Simulation summary

* C11b NbSi$_2$ (I4/mmm, No. 139): PBE a-axis lattice constant 3.283 Å, lattice parameter c 8.258 Å, theoretical density 5.561 g/cm^3, mean nearest-neighbour distance 2.692 Å; vs lab value: NbSi2 (P6222): density = 5.7 g/cm³ (X-ray)
* GaB$_3$N$_2$P$_2$ (Imm2, No. 44), +0.8% (010) biaxial strain: GFN1-xTB (tight binding) (remark: without LO-TO splitting) top zone-centre optical mode 1196 1/cm
* LiMgF3 (Cmcm): PBE a-axis lattice constant 2.924 Å, unit-cell edge length b 9.504 Å, lattice parameter c 7.343 Å, theoretical density 2.872 g/cm^3, mean nearest-neighbour distance 1.986 Å
* Mg2Sn2HfO8 (C2/m): PBE (remark: doubtful) hole conductivity effective mass (directional harmonic mean) 2.148 m0
* stage-1 LiC$_6$, -3% (0001) biaxial strain: PBEsol a-axis lattice constant 4.180 Å, lattice parameter c 3.667 Å, theoretical density 2.364 g/cm^3, mean nearest-neighbour distance 1.521 Å, minimum distance from Li to its nearest neighbors 2.304 Å, largest Li–ligand distance in the first coordination shell 2.304 Å; vs lab value: unstrained LiC6 (P6/mmm): a = 4.32, c = 3.7 Å (in situ neutron powder diffraction)
* Mg$_2$Zn$_2$SeTe$_3$ (Fmm2, No. 42), -1.5% uniaxial deformation along [100]: LDA calculated electronic band gap 1.39 eV
* ScGe$_2$SbTe$_5$ (P3m1, No. 156), +3% (0001) biaxial strain: HSE03 calculated electronic band gap 0.49 eV
* In$_3$Al$_2$NP$_4$ (R3m, No. 160): PET-OMat-S (machine-learned potential) Hill-averaged shear modulus G$_H$ 37.52 GPa, VRH Young's modulus 96.35 GPa, elastic tensor component C$_{11}$ 129.0 GPa, elastic tensor component C$_{12}$ 47.35 GPa, elastic tensor component C$_{13}$ 41.59 GPa, elastic tensor component C$_{33}$ 150.7 GPa
* wurtzite BN, -3% equibiaxial strain in (10$\bar{1}$0), other strain components zero: non-SCC DFTB (tight binding) calculated electronic band gap 8.66 eV; vs lab value: unstrained BN (phase not stated): band gap = 5.9 eV (298 K)
* Ga4TeSe3 (P3m1), +1% biaxial strain in the (0001) plane: GW (G₀W₀@PBE) calculated electronic band gap 0.87 eV
* PbSnTe$_2$ (Pmma, No. 51), +1% (001) biaxial strain: PET-OMat-S (machine-learned potential) volume per atom 35.0 Å3/atom
* MoReS$_2$Se$_2$ (P$\bar{6}$m2, No. 187), +1.5% (0001) biaxial strain: r2SCAN+D3(BJ) strain perpendicular to the (0001) plane -1.305 %
* KAg2PS4 (I-42m): MACE-MPA-0 (machine-learned potential) wavenumber of the lowest-lying optical phonon at the Brillouin zone centre (negative if imaginary) 20.67 1/cm
* NiCuAl$_2$ (P4/mmm, No. 123), -1.5% (110) biaxial strain: PBE strain perpendicular to the (110) plane 1.044 %
* LaWAs$_3$ (R$\bar{3}$c, No. 167): PET-OMat-S (machine-learned potential) volume per atom 23.0 Å3/atom
* SbTe (Fm-3m): LDA (VWN) (remark: doubtful: it includes the strain energy of another functional's geometry) energy per atom referenced to the P$\bar{3}$m1 structure 102.1 meV per atom